Calculated properties

| formula | space group | case | theory | result | experiment |
|---|---|---|---|---|---|
| orthorhombic CaCdZn2S4 | #38 | -0.75% uniaxial strain along [100] | r2SCAN+D4 | calculated E_g^dir 2.162 eV | - |
| monoclinic Na2YBiTe3Se | #6 | +2% biaxial strain in the (010) plane | HISS | calculated E_g^dir 2.466 eV | - |
| monoclinic ZnGe2O5 | #15 | - | hybrid DFT (HSE06) | calculated E_g^dir 4.039 eV | - |
| KTaO3 | R-3 | - | TM | calculated E_g^dir 4.706 eV | KTaO3 (Pm-3m): smallest direct gap = 4.15 eV (295 K, spectroscopic ellipsometry) |
| trigonal CaBiAsO6 | #149 | - | DD-r2SCANH | calculated E_g^dir 4.458 eV | - |
| chalcopyrite silver gallium disulfide | #122 | - | hybrid DFT (HSE06) | calculated E_g^dir 2.249 eV | band gap = 2.7 eV (chalcopyrite, 298 K) |
| Ti3S5Se | Cm | on the lattice of Hf3S5Se | r2SCAN+D3(BJ) | calculated E_g^dir 0.543 eV | - |
| cubic cadmium peroxide | #205 | -3.6% biaxial strain in the (110) plane | r2SCANh+SOC | calculated E_g^dir 2.892 eV; energy relative to the unstrained structure 17.17 meV atom⁻¹; average in-plane stress (σ_xx + σ_yy)/2 (tensile > 0) -6.122 GPa | - |
| rhombohedral ordered BeS0.2Te0.8 | #160 | +2% biaxial strain in the (10-10) plane | TASK | calculated E_g^dir 3.064 eV | - |
| orthorhombic InGaS2Se | #36 | -1.5% uniaxial strain along [010] | GW (G0W0 from r2SCAN) | calculated E_g^dir 2.648 eV | - |
| tetragonal ordered Ge0.2Si0.8 | #119 | - | hybrid DFT (HSE06) | calculated E_g^dir 1.056 eV | - |
| cubic RbLiSeO4 | #216 | - | DSH | calculated E_g^dir 9.157 eV | - |
| α-dimagnesium tricarbide | - | - | HISS | calculated E_g^dir 3.878 eV | - |
| Ag3NbS2TeSe | Cm | - | WC | calculated E_g^dir 1.703 eV | - |
| rhombohedral Pb3Ge4S3Se4 | #160 | - | DFT (r2SCAN) | calculated E_g^dir 0.561 eV | - |
| 3R-WS2 | R3m | +1% uniaxial strain along [11-20], other dimensions held | r2SCAN+rVV10 | calculated E_g^dir 1.903 eV | unstrained WS2 (3R, R3m): smallest direct gap = 2.06 eV (77 K, A exciton transition energy, exciton binding not added) |
| Al3P2As | Imm2 | +0.5% biaxial strain in the (100) plane | optB88-vdW | calculated E_g^dir 1.658 eV | - |
| BaGeF6 | R-3 | - | DFT-LDA | calculated E_g^dir 6.262 eV | - |
| orthorhombic ditantalum pentoxide | #65 | +5.4% shear strain between [100] and [010] | hybrid DFT (HSE06) | calculated E_g^dir 4.455 eV | unstrained Ta2O5 (Amm2): band gap = 4.0 eV (powder, diffuse reflectance) |
| rhombohedral HgGa4P4Se | #160 | on the lattice of HgGa4As4Se | hybrid DFT (HSE06) | calculated E_g^dir 1.059 eV | - |
| tetragonal Bi3S3O2 | #139 | +1.6% biaxial strain in the (001) plane | HSE06+D3(BJ) | calculated E_g^dir 0.753 eV; energy relative to the unstrained structure 6.775 meV atom⁻¹; average in-plane stress (σ_xx + σ_yy)/2 (tensile > 0) 3.364 GPa | - |
| rhombohedral FrBaF3 | #161 | - | PBE0+SOC | calculated E_g^dir 7.809 eV | - |
| trigonal Al2BP3 | #156 | - | DFT (PBEsol) | calculated E_g^dir 1.219 eV | - |
| Zn2F3I | Cm | - | optB88-vdW+U | calculated E_g^dir 2.919 eV | - |
| rhombohedral scandium sesquioxide | #148 | - | r2SCANh | calculated E_g^dir 5.615 eV | Sc2O3 (Ia-3): band gap = 6.0 eV (approximate) |
| rhombohedral RbK2ScCl6 | #148 | +1.5% uniaxial strain along [11-20], other dimensions held | DFT (r2SCAN) | calculated E_g^dir 4.663 eV | - |
| GeBi2Te4 | R-3m | on the lattice of SnBi2Te4 | hybrid DFT (HSE06) | calculated E_g^dir 1.156 eV | unstrained GeBi2Te4 (R-3m): band gap = 0.2 eV |
| cubic ordered BaHf0.5Zr0.5O3 | #225 | -1% biaxial strain in the (001) plane | hybrid DFT (HSE06) | calculated E_g^dir 4.910 eV; energy relative to the unstrained structure 3.883 meV atom⁻¹; average in-plane stress (σ_xx + σ_yy)/2 (tensile > 0) -3.981 GPa | - |
| trigonal Al3P2Sb | #156 | - | DFT-LDA | calculated E_g^dir 0.664 eV | - |
| orthorhombic InGa5NPAs4 | #25 | - | hybrid DFT (HSE06) | calculated E_g^dir 0.562 eV; hole effective mass m_h* harmonically averaged over directions 0.265 m_0 | - |
| rhombohedral YCd2SbO6 | #146 | - | evGW0@r2SCAN | calculated E_g^dir 3.865 eV | - |
| Mg2Zn3O5 | I4/mmm | - | B3PW91 | calculated E_g^dir 4.797 eV | Zn0.6Mg0.4O (alloy, wurtzite, P63mc): optical gap = 4.35 eV (film, 298 K, direct-gap plot, excitonic edge, barrier layer, optical transmittance) |